Compound & Space group & Case & measured & Theory & Cell volume per atom [A^3/atom] \\
\hline
rock-salt zinc(II) oxide & - & - & ZnO (P63mc): volume 11.90 Å³/atom (298 K, diffraction) & SevenNet-l3i5 (machine-learned potential) & 10.2 \\
carbon ditelluride & Pbcn & at 0.5 GPa & - & DFT-LDA & 29.4 \\